DFT results

PBEsol gives rhombohedral MgCd₄SSe₄ (space group R3m) an atomic volume of 27.1 Å³/atom.

r2SCANh predicts that orthorhombic HoSCl (space group Pmmn) (at 2 GPa) has a maximum local spin moment of 3.930 μ_B.

HSE06 predicts that ZrTiGe2Se2 (space group P4mm) (on the lattice of ZrTiSi2Se2) has a calculated VBM–CBM gap of 0.00 eV.

r2SCANh predicts that triclinic PdTe₂Br₆ (space group P1̄) (at 6 GPa) has a calculated Eg (direct) of 1.702 eV.

In experiments on LiHF2 (R-3m), the formation enthalpy is -942.5 kJ/mol (298.15 K, National Bureau of Standards evaluation of thermochemical data). HSE06 gives rhombohedral lithium bifluoride (space group R3̄m) a formation enthalpy of -2.42 eV atom⁻¹.

PET-MAD-S 1.6+D3(BJ) (machine-learned potential) gives Mg2SnS4 (space group I-42m) a wavenumber of the lowest-lying optical phonon at the Brillouin zone centre (negative if imaginary) of 113.6 1/cm.

HSE06 gives LuScCu2O2Se2 (space group P4mm) (at 20 GPa) an a of 3.617 Å, a unit cell dimension c of 8.099 Å, a density ρ of 8.414 g/cm³, an average nearest-neighbour interatomic distance of 2.239 Å, a shortest Lu nearest-neighbour distance of 2.147 Å and a distance from Lu to its farthest first-shell neighbor of 2.147 Å.

HSE06 predicts that hexagonal Rh₂B₃ (space group P6₃/mmc) has a stiffness matrix element C33 of 640.8 GPa, a stiffness matrix element C44 of 130.0 GPa, a Poisson's ratio (Voigt–Reuss–Hill average) of 0.350, a longitudinal sound speed in the polycrystalline material of 7.044 km/s, an isotropic aggregate VS of 3.381 km/s and a θD from elastic constants of 532.6 K.